Simulation summary

| Compound | Space group | Case | Method | Remark | top zone-centre optical mode [cm⁻¹] | measured |
|---|---|---|---|---|---|---|
| Al1 B1 N2 | R3m | - | DFT (PBEsol) | without LO-TO splitting | 1024 | - |
| half-Heusler TiCoSb | F-43m | at 8 GPa | PET-OMAD-S (machine-learned potential) | without LO-TO splitting | 278 | TiCoSb (half-Heusler, F-43m) at ambient pressure: highest zone-centre phonon = 264 cm⁻¹ (300 K, Raman spectroscopy) |
| B2 NiAl | Pm-3m | at 7.5 GPa | PET-OMAD-S (machine-learned potential) | without LO-TO splitting | 325 | - |
| Ge3 Pt2 | P-3m1 | - | DFT (PBEsol) | without LO-TO splitting | 201 | - |
| Ge1 S1 Se1 Sn1 | R3m | - | PET-OMat-S (machine-learned potential) | without LO-TO splitting | 223 | - |
| CdZn2Te3 | I-4m2 | - | DFT (PBEsol) | without LO-TO splitting | 185 | - |
| CaAuBi | F-43m | - | DFT (PBEsol) | without LO-TO splitting | 178 | - |
| Bi2 Ca1 Pb2 | P-3m1 | - | DFT (PBEsol) | without LO-TO splitting | 118 | - |
| hcp Sc | - | - | DFT (PBEsol) | without LO-TO splitting | 235 | highest zone-centre phonon = 230.5 cm⁻¹ (inelastic neutron scattering) |
| TiNbMo2 | Fm-3m | - | MACE-MPA-0 (machine-learned potential) | without LO-TO splitting | 239 | - |
| Cd1 Cl2 | R-3m | +2.4% [11-20] uniaxial strain | PET-MAD-S 1.6+D3(BJ) (machine-learned potential) | without LO-TO splitting | 233 | - |
| LiAlSi | F-43m | +2% biaxial strain in the (110) plane, other dimensions held | DFT (PBEsol) | without LO-TO splitting | 359 | - |
| Ga1 Pd2 Sc1 | Fm-3m | - | DFT-LDA | without LO-TO splitting | 244 | - |
| In1 Na1 | Fd-3m | -1.2% biaxial strain parallel to (001) | r2SCAN meta-GGA | without LO-TO splitting | 179 | - |
| N3 Ta2 V1 | P-6m2 | - | PET-MAD-S 1.6 (machine-learned potential) | without LO-TO splitting | 838 | - |
| Al3 Co1 Cu1 | P3m1 | - | r2SCAN meta-GGA | without LO-TO splitting | 390 | - |
| As1 In3 P2 | P3m1 | - | PET-OMAD-S (machine-learned potential) | without LO-TO splitting | 320 | - |
| NaCl-type KI | - | at 3 GPa | DFT (PBE) | without LO-TO splitting | 133 | KI (Fm-3m): highest zone-centre phonon = 101 cm⁻¹ (film, far-infrared transmission) |
| A15 V₃Ir | - | - | r2SCAN meta-GGA | without LO-TO splitting | 344 | - |
| Ca1 Cl2 | Fm-3m | - | DFT (PBEsol) | without LO-TO splitting | 194 | - |
| B3 In1 N4 | P-43m | - | GFN1-xTB (tight binding) | without LO-TO splitting | 892 | - |
| Al1 Ga1 P2 | P3m1 | - | DFT (PBEsol) | without LO-TO splitting | 436 | - |
| wurtzite BP | P6₃mc | at 8 GPa | PET-OMAD-S (machine-learned potential) | without LO-TO splitting | 824 | BP (zinc blende, F-43m) at ambient pressure: highest zone-centre phonon = 794 cm⁻¹ (300 K, Raman scattering) |
| fluorite-type CoSi₂ | Fm-3m | +0.75% [001] uniaxial strain | PET-MAD-S 1.6 (machine-learned potential) | without LO-TO splitting | 310 | - |
| Sr2ZnP2 | I4/mmm | - | DFT (PBEsol) | without LO-TO splitting | 414 | - |
| CaAl2Si2-type BaMg₂As₂ | - | - | DFT (PBEsol) | without LO-TO splitting | 265 | - |
| D022 NbPd3 | I4/mmm | - | DFT (PBEsol) | without LO-TO splitting | 210 | - |
| Ga1 N2 Y1 | P3m1 | - | PET-OMat-S (machine-learned potential) | without LO-TO splitting | 601 | - |
| Mo1 W2 | I4/mmm | - | PET-MAD-S 1.6 (machine-learned potential) | without LO-TO splitting | 234 | - |
| wurtzite CdS | - | - | PET-OMAD-S (machine-learned potential) | without LO-TO splitting | 294 | CdS (F-43m): highest zone-centre phonon = 246 cm⁻¹ (film, 4.1 nm, 100 K, in situ resonant Raman) |
| nickeline (NiAs) | P6₃/mmc | - | DFT (PBEsol) | without LO-TO splitting | 300 | - |
| Cs2AgBiCl6 double perovskite | Fm-3m | at 1 GPa | DFT (PBEsol) | without LO-TO splitting | 288 | Cs2AgBiCl6 (Fm-3m) at ambient pressure: highest zone-centre phonon = 282 cm⁻¹ (powder, Raman) |